tetragonal Ga5As4Sb in I-4m2, No. 119 / PET-OMAD-S (machine-learned potential) (remark: without LO-TO splitting) / highest-frequency Γ mode without LO–TO splitting: 260 cm-1
monoclinic BiAl3Sb2O6 in C2/m, No. 12 / MACE-MPA-0 (machine-learned potential) / VRH shear modulus G: 61.02 GPa / Hill-averaged Young's modulus: 160.8 GPa / frequency of the highest optical mode at Γ in the computed cell: 572.1 cm-1 / enthalpy of mixing ΔH_mix from the C2/m end members AlBiO2 and AlSbO2: 0.265 meV atom⁻¹ / νH: 0.317 / polycrystalline longitudinal elastic wave velocity vl: 5.916 km s⁻¹
monoclinic BiAsSeTe2 in P2/m, No. 10 / TASK / calculated Eg: 0.74 eV
tetragonal Tl4HgCd3Cl4 in I-42m, No. 121, ε_biax = -1.2% in the (001) plane / PET-OMat-S (machine-learned potential) / strain energy: 0.839 meV atom⁻¹ / ⟨σ∥⟩ (tension positive): -0.373 GPa
trigonal LaCaNaH6 in P3, No. 143 / PBEsol / VRH shear modulus G: 29.37 GPa / Hill-averaged Young's modulus: 71.52 GPa / elastic modulus C11: 64.74 GPa / elastic modulus C12: 18.05 GPa / elastic modulus C13: 29.63 GPa
orthorhombic CuNaKAs in Ama2, No. 40 / r²SCAN / volume per atom: 24.5 A^3/atom
cubic double perovskite TaAlSr2O6, uniaxial [001] strain of +1.2% / r²SCAN (remark: without LO-TO splitting) / highest-frequency Γ mode without LO–TO splitting: 863 cm-1
rhombohedral Ge5SSe3Te in R3m, No. 160, under an applied pressure of 3 GPa / MACE-MPA-0 (machine-learned potential) (remark: doubtful: this method may have relaxed the cell to another structure than the given one) / lowest zone-center optical phonon frequency (negative if imaginary): 20.77 cm-1
SnSiO4 in Cmmm / LDA / calculated lowest direct band-gap energy E_dir: 2.141 eV
tetragonal PbAg2SrS4 in I-42m, No. 121 / PET-MAD-S 1.6 (machine-learned potential) / volume per atom: 23.8 A^3/atom
γ-InSe in R3m, No. 160, ε_biax = -3% in the (0001) plane / r²SCAN+D4 / volume per atom: 28.7 A^3/atom
GdSnN in P4/nmm / r²SCAN / DOS within ~0.2 eV of EF: 0.465 states/eV per atom / spin polarization ratio near the Fermi energy: 28.28 % / maximum spin magnetic moment on a single atom: 6.877 μB
hexagonal TiHfB4 in P6/mmm, No. 191, 2:2 superlattice / r²SCAN / volume per atom: 9.2 A^3/atom
rhombohedral AlGa3P2As2 in R3m, No. 160, ε_biax = +1% in the (11-20) plane / PBEsol / volume per atom: 21.7 A^3/atom
cubic V4MoZr in F-43m, No. 216 / HSE06 / calculated Eg: 0.00 eV
monoclinic CoCaS2O8 in C2/m, No. 12 / HISS / bulk modulus B: 65 GPa
MgCd3S3Te in Pmn21 / DD-PBE0 / calculated Eg: 2.58 eV
RbBiO2 in C2/c / r²SCAN / ρ_calc: 6.339 g/cm3 / mean NN distance: 2.272 Å / lattice constant a: 8.091 Å / lattice constant b: 8.509 Å / c-axis lattice parameter: 5.981 Å / cell angle beta (conventional cell): 123.8 ° [observed: a = 8.062, b = 8.389, c = 5.981 Å (single crystal, single-crystal diffraction, on the paper's own axes)]
Cr2O3 in R-3c / r²SCAN+SOC (remark: not the ground state) / net magnetic moment μ: 1.20 Bohr magnetons per atom
tetragonal MgRbSb in P4/nmm, No. 129, under an applied pressure of 0.5 GPa / r²SCAN / lowest zone-center optical phonon frequency (negative if imaginary): 64.76 cm-1 / orientationally averaged electronic relative permittivity εr,∞: 6.523 / isotropically averaged refractive index n(λ → ∞): 2.554
NiAs-type SnPt in P6_3/mmc, No. 194, ε_biax = -0.75% in the (0001) plane / r²SCAN / lowest zone-center optical phonon frequency (negative if imaginary): 78.55 cm-1
orthorhombic PdTi2Si2 in Immm, No. 71 / r²SCAN+SOC / enthalpy of formation: -0.77 eV/atom
zincblende SiGe, under an applied pressure of 1.5 GPa / WC / calculated Eg: 0.44 eV [observed: Si0.5Ge0.5 (alloy, amorphous): optical gap 1.45 eV (film, hydrogenated a-Si,Ge:H, about 50 at.% Ge, glow discharge, Tauc plot)]
Hg4SSe2Te in Pmm2 / r²SCAN+D3(BJ)-ATM / enthalpy of formation: -0.22 eV/atom